Calculations on stannite-type Cu<sub>2</sub>MnSnS<sub>4</sub> ((100) biaxial strain, ε = -1.5%) with WC yield an average DOS within approximately ±0.2 eV of the Fermi level of 0.111 states/eV per atom, a spin polarization ratio near the Fermi energy of 15.40 % and a maximum local spin moment of 4.223 Bohr magnetons. As measured, unstrained Cu2MnSnS4 (I-42m) has an ordered moment of 4.28 μB (single crystal, for Mn, 2 K, single-crystal neutron diffraction).
With LDA, we obtain for P (Cmce, No. 64) ((010) biaxial strain, ε = -0.5%) an average DOS within approximately ±0.2 eV of the Fermi level of 0.060 states/eV per atom, an elastic strain energy of 0.462 meV/atom and a ⟨σ<sub>∥</sub>⟩ (tension positive) of -0.762 GPa.